DFT results

PBE predicts that NaTaN2 (R-3m) has a volume per atom of 12 A^3/atom. r²SCAN predicts that B₂O₅Si (Cc) has a theoretical density of 1.26 g/cm^3, a formation energy ΔEcp relative to the most competing phases of 84 meV atom⁻¹ and a cohesive energy (E_coh) of 6.55 eV per atom. r2SCAN+U, quasi-harmonic to first order predicts that BNaNiO₃ (P2₁3) has an average linear thermal expansion coefficient at 300 K (r2SCAN+U) of 19.1 ×10⁻⁶ K⁻¹, an average Grüneisen parameter at 300 K (r2SCAN+U) of 1.41 and a r2SCAN+U thermal pressure coefficient at 300 K of 3.63 MPa/K. r²SCAN predicts that Ag₅Li₇Se₆ (P1) has a volume per atom of 19 A^3/atom. r²SCAN predicts that O₅PW (Pnma) has a formation energy from the elements of -2.3 eV per atom. r²SCAN gives tau-B₆Ni₂₀Ti₃ a formation energy from the elements of -0.4 eV per atom. r²SCAN gives Tl4CdTe3 (I4/mcm) a volume per atom of 31 A^3/atom. HSEsol predicts that Ag₂Cl₄Zn (I4̄2m) has a net magnetization of 0.0 μ_B/atom. When BaGe2 (I41/amd) is measured, the volume is 27.93 Å³/atom (diffraction). PBE gives BaGe₂ (P4₃32) a volume per atom of 29 A^3/atom. r2SCAN+rVV10 predicts that KB5O6(OH)4·2H2O (Aea2) has a volume per atom of 10 A^3/atom. PBE predicts that AuCuSe₄ (P2₁/m) has a formation energy from the elements of -0.1 eV per atom. r2SCAN+rVV10 predicts that Zr2I3Cl (P21/m) has a net magnetization of 0.0 μ_B/atom. r2SCAN+rVV10 predicts that O₄TaV (I4₁md) has a formation energy from the elements of -3.0 eV per atom. HSE06 gives AlCaLaO₄ (I4mm) a formation energy from the elements of -3.3 eV per atom. PBE predicts that MgBeSi3C4 (P3m1) has a modulus of rigidity (G) of 156 GPa and a Young's modulus E of 363 GPa. PBE gives B₂Fe₃Lu (P6/mmm) a largest local moment of 1.27 μ_B, a magnetisation μ0M of 0.62 T, a magnitude of the spin polarisation P at the Fermi energy of 55 % and an energy gain of the FM state over the most stable alternative spin configuration of 21 meV per magnetic atom.